## CsOsF6 (R-3m)
TPSS results
magnetic moment: 0.38 μB/atom

## CrPd<sub>3</sub> intermetallic (I4/mmm)
rMS-RPBEl results
magnetic moment: 0.80 μB/atom

## V<sub>2</sub>MoCoIr<sub>2</sub>Si<sub>3</sub> (Amm2)
r2SCAN results
magnetic moment: 0.54 μB/atom

## vanadium gallium sulfide (V<sub>2</sub>GaS<sub>4</sub>) (I4<sub>1</sub>/amd), [110] axis strained uniaxially by +2%
HISS results
magnetic moment: 0.14 μB/atom

## Mn<sub>2</sub>Cl<sub>2</sub>BrI (Cm), two-up, one-down spin sequence
LDA results
magnetic moment: 0.56 μB/atom

## CrFe<sub>4</sub>Rh intermetallic (F-43m), +2.25% (001) biaxial strain
PBEsol results
remark: doubtful
magnetic moment: 0.94 μB/atom

## W2V2STe7 (P3m1), -1% biaxial strain in the (0001) plane
HSE06 results
magnetic moment: 0.17 μB/atom

## tantalum manganese selenide (Ta<sub>2</sub>MnSe<sub>4</sub>) (C2/m), two-up, one-down spin sequence
PBEsol results
magnetic moment: 0.22 μB/atom

## tin nickel fluoride (Sn<sub>2</sub>NiF<sub>6</sub>) (P-3), (10-11)-layered antiferromagnetic order
B3LYP results
magnetic moment: 0.00 μB/atom

## L10 NiFe (P4/mmm), +1.12% shear strain between [001] and [100]
r2SCAN results
magnetic moment: 1.76 μB/atom
experimental value: unstrained NiFe (alloy, Fm-3m): saturation moment per atom 1.64 μB (magnetic induction)

## wolframite NiWO<sub>4</sub>, +2% (010) biaxial strain
WC results
magnetic moment: 0.33 μB/atom

## TiCr2NbO8 (C222), on the lattice of TiV2NbO8
PBEsol results
magnetic moment: 0.42 μB/atom

## TaNi<sub>7</sub> intermetallic (Fm-3m), [110] axis strained uniaxially by +1.5%
r²SCAN-L results
remark: doubtful
magnetic moment: 0.24 μB/atom

## MoFeIrPb intermetallic (R3m)
r2SCAN results
remark: doubtful
magnetic moment: 0.00 μB/atom

## CrPt<sub>7</sub> intermetallic (Fm-3m)
r2SCAN results
magnetic moment: 0.53 μB/atom

## ZrMn<sub>2</sub>Pd<sub>9</sub> intermetallic (P4/mmm)
WC results
magnetic moment: 0.70 μB/atom

## Fe<sub>2</sub>Pt<sub>3</sub>Pd<sub>7</sub> intermetallic (C2/m), sheared by +5.4% between the [010] and [100] axes
vdW-DF-cx results
magnetic moment: 0.74 μB/atom

## V<sub>3</sub>WFe<sub>2</sub> intermetallic (P4/mmm)
TM results
remark: doubtful
magnetic moment: 0.21 μB/atom

## Cr<sub>3</sub>Fe intermetallic (Cmcm)
r2SCAN results
remark: doubtful
magnetic moment: 0.39 μB/atom

## iron nickel hafnium oxide (FeNiHf<sub>2</sub>O<sub>6</sub>) (R3)
LDA+U results
magnetic moment: 0.60 μB/atom

## indium cobalt iodide (InCoI<sub>3</sub>) (C2/m), constrained to the InMnI<sub>3</sub> lattice
rev-vdW-DF2 results
magnetic moment: 0.60 μB/atom

## MnPd<sub>2</sub>Ag intermetallic (P4/mmm), at 16 GPa
PBEsol results
magnetic moment: 1.08 μB/atom

## Mo3Pt12Al (P4/mmm), on the lattice of Cr3Pt12Al
HSE06 results
magnetic moment: 0.35 μB/atom

## CaIrO3-type Fe<sub>2</sub>O<sub>3</sub>
MS-B86bl results
magnetic moment: 1.20 μB/atom
experimental value: Fe2O3 (γ (maghemite)): saturation moment per atom 0.478 μB (0 K)